## tetragonal GeTi2C2Sn (space group I-4m2), cell parameters taken from GeSi2C2Sn
HISS results
calculated bandgap energy: 0.00 eV

## C4H5BrClN3 (space group P-1), at 1 GPa
r2SCAN+D3(BJ) results
average volume per atom: 11.1 Å3/atom
lab value: C4H5BrClN3 (P-1) at ambient pressure: volume 11.97 Å³/atom (158 K, diffraction)

## orthorhombic Al2In3P3Sb2 (space group Imm2)
SCAN results
calculated lowest direct bandgap: 0.736 eV

## BiFeO3 (space group P4mm), +1.5% uniaxial strain along [100]
SCAN results
total magnetic moment per atom: 0.00 Bohr magnetons per atom
lab value: BiFeO3 (perovskite): saturation moment per atom 0.01 μB (in a saturating field, 5 K, weak ferromagnetism of canted antiferromagnet, epitaxial film, SQUID magnetometry)